Simulation summary

At the the Wannier-Mott model (on r²SCAN's masses and permittivity) level, Ga<sub>2</sub>Se<sub>2</sub>S (Imm2, no. 44) shows a Wannier-Mott exciton binding energy of 0.0418 eV and an exciton Bohr radius (Wannier-Mott model) of 25.8 Å.

According to r²SCAN, for the best-conducting or the mean polarisation, Y2Co2In (Cmmm) (remark: above a zero of ε1 at 1.04 eV that is too damped to count) has an energy ħω_pl of the lowest plasma resonance (highest-conductivity or mean polarisation) of 13.17 eV.

According to fully quasi-harmonic phonons in HSE06 (with r²SCAN's k-mesh correction), HfCa<sub>6</sub>O<sub>8</sub> (Fm-3m, no. 225) has a HSE06 fully quasi-harmonic mean linear CTE at 300 K of 12.0 ×10⁻⁶ K⁻¹.

At the r²SCAN+rVV10 level, CsCl-type terbium bismuthide (100) (remark: perhaps lowered by a distortion) shows a surface energy γ of 0.70 J m-2.

According to r2SCAN, Cu<sub>2</sub>SiTeSe<sub>2</sub> (Imm2, no. 44) has a magnetic moment of 0.00 μ_B/atom.

According to r²SCAN+U, Ti2WO6 (P-31m) has an atomic volume of 10.7 Å^3/atom.

At the r²SCAN+rVV10 level, Ag<sub>2</sub>KAsO<sub>4</sub> (I-42m, no. 121) shows an E<sub>f</sub> of -1.18 eV atom⁻¹.

At the r2SCAN level, GaZr<sub>4</sub>N<sub>2</sub> (Cmcm, no. 63) shows an atomic volume of 15.7 Å^3/atom.

At the perturbation theory (r²SCAN) level, sapphire (alumina) shows a high-frequency dielectric constant used as input to AMSET of 3.1.

At the r2SCAN level, IrLaSi<sub>3</sub> (I4mm, no. 107) shows an atomic volume of 18.1 Å^3/atom. In experiments on it, the volume is 17.99 Å³/atom (diffraction).

At the r²SCAN, intrinsic part, bands filled at 300 K level, Zr4C3O (Cmmm) shows a r²SCAN intrinsic SHC for a spin current polarized along its flow direction of 79 ħ/e S/cm and a spin Hall conductivity (r2SCAN) of -73 ħ/e S/cm.

At the r²SCAN+rVV10 level, CdBe4Te5 (I-4) shows an atomic volume of 24.4 Å^3/atom.

According to r2SCAN, the (012) surface of Cr8O21 (P-1) has an IP of 7.48 eV.

According to r2SCAN, Nb<sub>4</sub>TaGe<sub>3</sub> (I4/mcm, no. 140) has a theoretical density of 9.60 g/cc, an E<sub>hull</sub> (compound itself excluded from the hull) of 5 meV/atom, a cohesion energy of 6.19 eV atom⁻¹ and a D(E<sub>F</sub>) of 0.44 per eV per atom.

According to an optimally tuned hybrid with spin-orbit coupling, Zn2GaO2N (P63mc) has a calculated bandgap of 2.95 eV.

According to r2SCAN, GaZn<sub>2</sub>Nb (P4/mmm, no. 123) has an elastic shear modulus of 89 GPa and a Young's modulus of 221 GPa.

According to r2SCAN, Co<sub>2</sub>Fe (I4/mmm, no. 139) has a magnetic moment of 2.19 μ_B/atom.

According to strained cells' stresses (r²SCAN+rVV10), HgZn3Te4 (I-42m) (temperature: 600, bands: hse06, carriers: electrons, doping: 19) has an AMSET input longitudinal modulus of 79 GPa.

At the r²SCAN0 level, Sr<sub>6</sub>ScAlB<sub>6</sub>O<sub>18</sub> (R-3, no. 148) shows a calculated E<sub>g</sub> (direct) of 8.17 eV, a theoretical density of 4.25 g/cc and an E<sub>hull</sub> (compound itself excluded from the hull) of -15 meV/atom.

According to HSE06, InAgSiS<sub>4</sub> (I-4, no. 82) has a calculated bandgap of 2.99 eV.

At the Boltzmann equation in PET-MAD, on a structure that the potential relaxed and DFT didn't level, MgAl2O4 spinel (Fd-3m) (temperature: 300) shows an orientationally averaged κ<sub>ph</sub> at T = 300 K from the BTE with MLIP force constants of 33.59 W m⁻¹ K⁻¹, a maximum directional lattice thermal conductivity κ<sub>lat</sub> at T = 300 K (BTE with MLIP force constants) of 33.59 W m⁻¹ K⁻¹, a lowest principal lattice thermal conductivity (LTC) at 300 K from a phonon BTE calculation with a machine learning potential (MLP) of 33.59 W m⁻¹ K⁻¹, a ratio of κ<sub>L</sub> along the most conductive direction to that along the least conductive at 300 K (Boltzmann transport, ML interatomic potential) of 1.00, a directionally averaged lattice thermal conductivity κ<sub>L</sub> of the isotopically pure crystal at 300 K from the phonon BTE with an ML potential of 34.04 W m⁻¹ K⁻¹ and an average phonon linewidth-to-frequency ratio at 300 K from the Boltzmann transport equation with a machine-learned interatomic potential of 0.79 %. Experiment gives it a thermal conductivity of 15.1 W/(m K) (spinel, ceramic).

According to r2SCAN, monoclinic FeMgPr2O6 (C2/m) (remark: 4f moments left out) has a maximum local moment m<sub>max</sub> of 3.10 μ_B, a saturation magnetic polarisation J<sub>s</sub> of 0.00 T and a lowest energy among non-FM spin configurations, referenced to FM of -12 meV per magnetic atom.

According to G0W0 with spin-orbit coupling, InSbTe (Pnma, no. 62) has a calculated bandgap of 1.06 eV.

According to r2SCAN, Co<sub>2</sub>FeSc (311) (Fm-3m, no. 225) has a WF of 3.38 eV.

According to Boltzmann equation in r²SCAN, scheelite-type BaMoO4 (I41/a) has a relative coherence contribution to the lattice thermal conductivity at 300 K (BTE, r2SCAN) of 8.97 %, a lattice thermal conductivity anisotropy κ<sub>max</sub>/κ<sub>min</sub> at 300 K (r2SCAN) of 1.24, a smallest principal value of the lattice thermal conductivity tensor at 300 K calculated with the r²SCAN functional of 2.22 W m⁻¹ K⁻¹, a mean phonon Γ/ω (r2SCAN, 300 K) of 2.4 % and a direction-averaged lattice contribution to the thermal conductivity at 300 K from Boltzmann transport theory at the r2SCAN level of 2.57 W m⁻¹ K⁻¹.

At the r2SCAN level, WC-type ZrSe shows a magnetic moment of 0.00 μ_B/atom.

At the perturbation theory (r²SCAN+U) level, mercurous tungstate (C2/c, no. 15) shows a high-frequency dielectric constant used as input to AMSET of 5.6.

At the r2SCAN level, Zn<sub>3</sub>SeS<sub>2</sub> (Cc, no. 9) shows a largest principal value of the r2SCAN BTE lattice thermal conductivity tensor at 300 K of 19.31 W m⁻¹ K⁻¹ and a lattice thermal conductivity enhancement on isotopic purification at 300 K (r2SCAN) of 5.1 %.

According to r2SCAN, Mg2ZnTe3 (Cc) has a clamped-ion permittivity ε<sub>∞</sub> computed with the r2SCAN functional of 5.76.

According to r²SCAN+rVV10, orthorhombic ThBa2S4 (Pbam) has a theoretical density of 4.96 g/cc, an E<sub>hull</sub> (compound itself excluded from the hull) of 14 meV/atom and a cohesion energy of 5.72 eV atom⁻¹.

According to r2SCAN, Ni<sub>3</sub>Te<sub>4</sub> (C2/m, no. 12) has a theoretical density of 7.99 g/cc, an E<sub>hull</sub> (compound itself excluded from the hull) of 31 meV/atom, a cohesion energy of 3.48 eV atom⁻¹ and a D(E<sub>F</sub>) of 0.54 per eV per atom.

According to r2SCAN, BaCuP (P63/mmc) has an E<sub>f</sub> of -0.89 eV atom⁻¹.